{"compound": "PdSe5", "space_group": "P2/m", "method": "PBEsol", "atomic volume [Å³ per atom]": 20.9}
{"compound": "Hf2Mn3Ir", "space_group": "R-3m", "system": "under biaxial strain of -3% in the (11-20) plane", "method": "optPBE-vdW", "remark": "not the ground state; doubtful", "atomic volume [Å³ per atom]": 14.6}
{"compound": "Al2AsSbO8", "space_group": "Cmmm", "method": "HSE06", "atomic volume [Å³ per atom]": 9.5}
{"compound": "CdSnSe2", "space_group": "P4/mmm", "method": "MS2", "atomic volume [Å³ per atom]": 24.5}
{"compound": "HfMoWO8", "space_group": "P3m1", "method": "SevenNet-l3i5+D3(BJ) (machine-learned potential)", "atomic volume [Å³ per atom]": 16.4}
{"compound": "magnesium silicon nitride", "space_group": "P3m1", "method": "r²SCAN", "atomic volume [Å³ per atom]": 10.8}
{"compound": "In2AlGaS4", "space_group": "Cm", "method": "OFR2", "atomic volume [Å³ per atom]": 23.2}
{"compound": "B1 indium mononitride", "system": "under uniaxial strain of +3% in the [110] direction", "lab value": "unstrained InN (P63mc): volume 15.39 Å³/atom (diffraction)", "method": "r²SCAN", "atomic volume [Å³ per atom]": 12.8}
{"compound": "potassium aluminium molybdate", "space_group": "P-3m1", "method": "LC-ωPBE", "atomic volume [Å³ per atom]": 15.9}
{"compound": "W2Mo2Si7Ge", "space_group": "I4mm", "method": "optB88-vdW", "atomic volume [Å³ per atom]": 14.1}
{"compound": "Ta3C2P", "space_group": "P63/mmc", "method": "HSE06", "atomic volume [Å³ per atom]": 12.4}
{"compound": "La2AuCu", "space_group": "P4/mmm", "method": "r²SCAN", "atomic volume [Å³ per atom]": 25.6}
{"compound": "barium aluminum oxide", "space_group": "Ama2", "system": "under biaxial strain of +1% in the (001) plane", "lab value": "unstrained BaAl2O4 (P6322): volume 14.88 Å³/atom (diffraction)", "method": "PBEsol", "atomic volume [Å³ per atom]": 14.9}
{"compound": "HfSnO4", "space_group": "Cmmm", "system": "at 7.5 gigapascals", "method": "PBEsol", "atomic volume [Å³ per atom]": 11.9}
{"compound": "Cd4HgSSe4", "space_group": "R3m", "system": "under biaxial strain of +0.8% in the (0001) plane", "method": "Stillinger-Weber (force field)", "atomic volume [Å³ per atom]": 27.5}
{"compound": "Sr2ScNbO6", "space_group": "C2/m", "method": "r²SCAN", "atomic volume [Å³ per atom]": 13.2}
{"compound": "A15 Mo3Si", "space_group": "Pm-3n", "lab value": "volume 14.58 Å³/atom (diffraction)", "method": "PBEsol", "atomic volume [Å³ per atom]": 14.4}
{"compound": "SnSi3", "space_group": "Pmmn", "method": "WC", "atomic volume [Å³ per atom]": 23.6}
{"compound": "SrAlInSnO6", "space_group": "R3", "system": "+2% biaxial strain in the (11-20) plane", "method": "r²SCAN", "atomic volume [Å³ per atom]": 14.9}
{"compound": "CdHg2ZnTe4", "space_group": "R3m", "method": "r²SCAN", "atomic volume [Å³ per atom]": 33.7}
{"compound": "LaAlSn2", "space_group": "P-3m1", "method": "LDA", "atomic volume [Å³ per atom]": 26.5}
{"compound": "LaLuS2", "space_group": "R3m", "method": "AM05", "atomic volume [Å³ per atom]": 21.8}
{"compound": "rhombohedral Bi2Te3", "space_group": "R-3m", "system": "-2.4% uniaxial strain along [1-100]", "lab value": "unstrained Bi2Te3 (R-3m): volume 33.87 Å³/atom (diffraction)", "method": "GFN1-xTB (tight binding)", "atomic volume [Å³ per atom]": 30.1}
{"compound": "AlGa2As2Sb", "space_group": "P3m1", "method": "LDA", "atomic volume [Å³ per atom]": 24.5}
{"compound": "Ca2Cu2SiGe", "space_group": "P-6m2", "method": "vdW-DF-cx", "remark": "doubtful: it relaxed to a cell whose proportions differ from the given one's by over 8%", "atomic volume [Å³ per atom]": 19.5}
{"compound": "Pb2AlTaO6", "space_group": "Fm-3m", "method": "SCAN+rVV10", "atomic volume [Å³ per atom]": 11.9}
{"compound": "BeCu2GeTe4", "space_group": "I-4", "method": "PET-OMat-S (machine-learned potential)", "atomic volume [Å³ per atom]": 26.2}
{"compound": "Al4As3Sb", "space_group": "Pmm2", "system": "at 3 gigapascals", "method": "PBEsol", "atomic volume [Å³ per atom]": 23.4}
{"compound": "Sr3Ga2SnGe", "space_group": "Imm2", "method": "PET-OMAD-S (machine-learned potential)", "atomic volume [Å³ per atom]": 28.4}
{"compound": "In3AlSbAs3", "space_group": "Pmm2", "system": "at 2 GPa", "method": "LDA", "atomic volume [Å³ per atom]": 26.8}
{"compound": "Pb3SeTe2", "space_group": "Immm", "method": "PET-OMAD-S (machine-learned potential)", "atomic volume [Å³ per atom]": 31.8}
{"compound": "KLiS", "space_group": "P63/mmc", "method": "HSE06", "atomic volume [Å³ per atom]": 22.8}